ordered Hf₀.₂₅Zr₀.₂₅Ti₀.₅S₂ (P2/m) (on the lattice of HfZrTi2Se8) was studied in r²SCAN+D3(BJ), where its calculated band gap equals 0.73 eV.
Ruddlesden-Popper Ba₃Zr₂S₇ (I4/mmm) was studied in PBE, where its calculated band gap equals 0.42 eV. Measurements on Ba3Zr2S7 (P42/mnm) find a band gap of 1.28 eV (single crystal, 295 K, photoluminescence peak).